Computed values

* Li3AlGa2O6 (P-31m): DFT-PBEsol (remark: doubtful) directionally averaged hole effective mass (harmonic mean) 1.191 mₑ
* RbAgTe (P-6m2): DFT-HSE06 electron effective mass m* 0.13 mₑ
* TiMo5Sb2 (P-4m2): MACE-MPA-0 (machine-learned potential) single-crystal elastic constant C44 43.92 GPa, ν (Hill average) 0.372, polycrystalline longitudinal sound velocity 5.563 km s⁻¹, shear sound speed (polycrystalline) 2.507 km s⁻¹, elastic-constant Debye temperature T_D 330.3 K
* Au₂NiIn (I-4m2): DFT-PBEsol density of states within about 0.2 eV of the Fermi energy 0.480 states/eV per atom, average Fermi velocity 6.646 10⁵ m/s, isotropic shear modulus μ (Hill approximation) 27.57 GPa, VRH Young's modulus 78.09 GPa, single-crystal elastic constant C11 174.2 GPa, single-crystal elastic constant C12 152.7 GPa
* Sc₃AlN (Cmmm): DFT (LDA) V/N 16.3 Å3/atom
* CoBiS (Pmn2₁), +2.25% biaxial strain in the (010) plane: DFT-r2SCAN min. optical phonon freq. at Γ (imag. as negative) 81.37 cm-1
* NaBiSn₂O₆ (R3): HSE03+SOC electron effective mass m* 0.66 mₑ
* Cd₅NiO₆ (C2/m): DFT-PBEsol (remark: without LO-TO splitting) highest optical phonon frequency at Γ 455 cm-1
* SrCa₂In₂As₄ (C2/m): DFT-PBEsol E_f -0.78 eV atom⁻¹
* InGa₅As₆ (P3m1): DFT-PBEsol (remark: without LO-TO splitting) highest optical phonon frequency at Γ 270 cm-1
* RhCo₂Al₄ (R-3m): DFT-PBEsol density of states within about 0.2 eV of the Fermi energy 0.610 states/eV per atom, isotropic shear modulus μ (Hill approximation) 90.64 GPa, VRH Young's modulus 228.9 GPa, single-crystal elastic constant C11 299.3 GPa, single-crystal elastic constant C12 104.7 GPa, single-crystal elastic constant C13 89.33 GPa
* Ba₂LaTaO₆ (R-3), -1% biaxial strain in the (0001) plane: r2SCAN+D3(BJ)-ATM V/N 15.9 Å3/atom
* CuAu-type InGaP₂, +0.5% uniaxial strain along [001]: DFT-HSE06 theoretical minimum direct band gap 1.784 eV; vs expt.: unstrained InGaP2 (alloy, F-43m): band gap = 1.9 eV (295 K)
* ScGa₂Al₂N₅ (R3m): evGW0@r2SCAN theoretical energy gap 3.95 eV
* Nb₃Pd (Pm-3n), on the lattice of V3Pd: DFT-r2SCAN average nearest-neighbor distance ⟨d_NN⟩ 2.461 Å, mean distance d_avg of the 14 nearest atoms from the Nb site 2.778 Å
* Al₂NP (R3m): PET-OMat-S (machine-learned potential) isotropic shear modulus μ (Hill approximation) 60.15 GPa, VRH Young's modulus 152.6 GPa, single-crystal elastic constant C11 183.1 GPa, single-crystal elastic constant C12 52.03 GPa, single-crystal elastic constant C13 69.38 GPa, single-crystal elastic constant C33 261.9 GPa